Compound, Space group, System, Theory, Remark, Volume [Å³/atom], experimental value
In2Ga4PBi5, P3m1, -, SevenNet-l3i5+D3(BJ) (machine-learned potential), -, 31.7, -
Zr2FeLiO6, R3, -, DFT (PBEsol), -, 11.4, -
Ga2B2P3Sb, R3m, -, DFT (PBEsol), -, 17.3, -
PbSi2CGe2, P3m1, -, DFT (PBEsol), -, 20.2, -
SnCo, P21/m, -, DFT (PBEsol), doubtful: it relaxed to a cell whose proportions differ from the given one's by over 8%, 15.6, -
ZnCaSrAs2, Cmc21, -, BEEF-vdW, -, 26.0, -
AlBiSb2S6, R3m, -, HSE06+D3(BJ), -, 22.0, -
Zn4Hg2Se3Te3, P3m1, -, DFT (PBEsol), -, 27.2, -
Rh7Ti, Fm-3m, -, SevenNet-l3i5 (machine-learned potential), -, 14.3, -
SiO2 (silicon dioxide), C2, -2.4% biaxial strain in the (010) plane, Tersoff (force field), -, 15.5, unstrained SiO2 (P3221): volume 12.55 Å³/atom (diffraction)
AlPtSr2, Amm2, -, DFT (PBEsol), -, 28.9, -
MgCs2Cl4, I4/mmm, -, BLYP+D3(BJ), -, 31.1, MgCs2Cl4 (Pnma): volume 34.72 Å³/atom (diffraction)